DFT results

monoclinic Li2YLuSeS3 (space group Pm); DFT-r2SCAN; ΔEf: -2.08 eV per atom
γ-Si3N4 (space group Fd-3m); PBEsol+D3(BJ); ΔEf: -1.32 eV per atom [experiment: formation enthalpy -776 kJ/mol (powder, oxide melt drop solution calorimetry)]
rhombohedral Ga5Al2SbAs6 (space group R3m); PET-OMAD-S+D3(BJ) (machine-learned potential); ΔEf: -0.25 eV per atom
cubic Li2AgSn (space group F-43m); PET-OMAD-S (machine-learned potential); ΔEf: -0.40 eV per atom